DFT results

PbZnSeTe (space group P3m1) by HSEsol -> calculated Eg 0.71 eV
SrIn5 (space group P6/mmm, hexagonal), (10-10) face, 17.9 Å thin film by PBEsol -> calculated Eg 0.00 eV
TaWMo2 (space group Immm, orthorhombic) by HSE12s -> calculated Eg 0.00 eV
Ti3W4 (space group Fmm2, orthorhombic), (1 0 0) face, 7.9 Å thin film by HISS -> calculated Eg 0.00 eV
In2GaP2Sb (space group I-4m2, tetragonal), (1 0 0) face, 4.2 Å thin film by r2SCAN+rVV10 -> calculated Eg 0.74 eV
CuMoO4 (copper molybdate) (space group Cmcm, orthorhombic) by HSE06 -> calculated Eg 3.50 eV
CrIn2Se2S2 (space group Imma, orthorhombic) by HSE06 -> calculated Eg 0.00 eV
Zn2SeTe (space group I-42d, tetragonal), (1 1 0) face, 6.2 Å thin film by PBEsol -> calculated Eg 1.61 eV; vs measured: bulk ZnSe0.5Te0.5 (alloy, F-43m): band gap = 2.12 eV
Sc5Co4Cu (space group P4/mmm, tetragonal), (1 1 0) face, 6.5 Å thin film by HSE06 -> calculated Eg 0.00 eV
Ta2Ir2AlSb (space group I-42d, tetragonal), (1 1 0) face, 6.4 Å thin film by HSEsol -> calculated Eg 0.00 eV
TiSnSSe3 (space group Cm, monoclinic), two-dimensional crystal, 2L by r2SCAN+D3(BJ) -> calculated Eg 0.00 eV
half-Heusler ScNiSb by PBEsol -> calculated Eg 0.26 eV; vs measured: band gap = 0.38 eV (Arrhenius fit of resistivity)
HfAgGe2 (space group P4/nmm, tetragonal) by HSE06 -> calculated Eg 0.00 eV
Cs4RhO4 (space group I4/m, tetragonal), (1 0 0) face, 12.9 Å thin film by HSE06 (remark: not the ground state) -> calculated Eg 1.85 eV
W2C (ditungsten carbide), film, in (11-20) orientation,, ~10 Å thick, outermost W replaced by Mo by HSE06 -> calculated Eg 0.00 eV
RbAgHgSe2 (space group C2/m, monoclinic) by HSEsol -> calculated Eg 0.75 eV